First-principles data

With GGA-PBE, we obtain for lutetium indium gallium oxide (LuInGa2O6) (No. 8) a volume of 12.5 Å³ per atom. Calculations on Zn4Sn2SiGeO12 (No. 146) with r²SCAN yield a volume of 10.1 Å³ per atom. With GGA-PBE, we obtain for ZrGeSi4N8 (No. 216) a volume of 9.7 Å³ per atom. As measured, NiMn (P4/mmm) has a volume of 11.89 Å³/atom (diffraction). Calculations on NiMn intermetallic (No. 123) with LDA (remark: doubtful: the run may have ended in a false, metastable or unconverged electronic or spin state) yield a volume of 10.4 Å³ per atom. Calculations on CeOS (No. 216) with LDA yield a volume of 17.8 Å³ per atom. With MACE-MPA-0 (machine-learned potential), we obtain for gadolinium erbium vanadium oxide (GdErV2O8) (No. 119) a volume of 14.0 Å³ per atom. Calculations on Fe3CoPdNi intermetallic (No. 8) (+1.2% [001] uniaxial strain) with SevenNet-l3i5 (machine-learned potential) yield a volume of 12.3 Å³ per atom. With GGA-PBE, we obtain for potassium manganese oxide (K2Mn2O3) (No. 14) (biaxially strained by -0.75% in the (100) plane) a volume of 16.5 Å³ per atom. Calculations on LiF2H (R-3m) (+2% biaxial strain in the (0001) plane) with SCAN yield a volume of 8.4 Å³ per atom. Calculations on RbNaH2O2 (No. 6) with GGA-PBEsol yield a volume of 15.7 Å³ per atom. Calculations on Zn5Se2Te3 (I-4m2) (-3% uniaxial strain along [001]) with GGA-PBE yield a volume of 26.8 Å³ per atom. Experimentally, unstrained NiCrO4 (Cmcm) has a volume of 11.57 Å³/atom (diffraction). With r²SCAN, we obtain for nickel chromium oxide (NiCrO4) (No. 63) (-1% [100] uniaxial strain) a volume of 11.3 Å³ per atom. When LiMgAuSn (F-43m) is measured, the volume is 16.89 Å³/atom (diffraction). With PET-OMat-S (machine-learned potential), we obtain for LiMgAuSn intermetallic (No. 216) a volume of 18.6 Å³ per atom. Calculations on CsY2CAs (No. 99) (biaxially strained by +1% in the (001) plane) with GGA-PBE yield a volume of 35.6 Å³ per atom. With PET-MAD-S 1.6 (machine-learned potential), we obtain for Sb2PAs (No. 160) a volume of 27.5 Å³ per atom. With GGA-PBEsol, we obtain for Ge5Si3 (No. 25) (+1.5% [100] uniaxial strain) a volume of 22.0 Å³ per atom. Calculations on tungsten rhenium sulfide (WReS4) (No. 11) with rev-vdW-DF2 yield a volume of 18.3 Å³ per atom. Calculations on GaAlNP (No. 160) (at 2.5 GPa) with r2SCAN+D4 yield a volume of 14.7 Å³ per atom. When BP (F-43m) is measured, the volume is 11.68 Å³/atom (diffraction). With PBE+D3(BJ), we obtain for BP (Fmm2) a volume of 15.8 Å³ per atom. With SevenNet-0 (machine-learned potential), we obtain for Sn2S3Se (No. 46) (biaxially strained by -1% in the (001) plane) a volume of 25.1 Å³ per atom. With GGA-PBE, we obtain for magnesium cadmium selenide (MgCdSe2) (No. 160) a volume of 28.2 Å³ per atom. With r²SCAN, we obtain for Ba4Y2ScSbSe10 (No. 8) a volume of 30.3 Å³ per atom. With PET-OMAD-S (machine-learned potential), we obtain for Cu2PdSn intermetallic (No. 11) (biaxially strained by +0.5% in the (001) plane) a volume of 14.5 Å³ per atom. Experiment gives unstrained Ag3VO4 (C2/c) a volume of 14.58 Å³/atom (100 K, diffraction). Calculations on alpha-Ag3VO4 (biaxially strained by -1.5% in the (001) plane) with r²SCAN yield a volume of 14.3 Å³ per atom.